Calculations on Sr3LaWN5 in Cmcm with r2SCAN meta-GGA yield a volume per atom of 20 Å^3/atom.
Calculations on monoclinic Ni₂Rh₂O₅ in C2/m with r2SCAN+U yield a volume per atom of 11 Å^3/atom.
Calculations on orthorhombic Ru₂Cu₄Si in Cmc2₁ with r2SCAN meta-GGA yield a volume per atom of 12 Å^3/atom.
Calculations on tetragonal In₂GeTe₄ in I4̄ with r2SCAN+rVV10 yield a volume per atom of 36 Å^3/atom.
With DFT (PBEsol), we obtain for YMgCo2 in Pmma a volume per atom of 18 Å^3/atom.
With r2SCAN+rVV10, we obtain for monoclinic SrAlO(AsO₄) in C2/c a volume per atom of 12 Å^3/atom.
Calculations on monoclinic CoO in C2/m with r2SCAN+U yield a volume per atom of 10 Å^3/atom. Experiment gives CoO (Fm-3m) a volume of 9.71 Å³/atom (diffraction).
With r2SCAN meta-GGA, we obtain for tetragonal MgScN in P4₂/mmc a volume per atom of 15 Å^3/atom.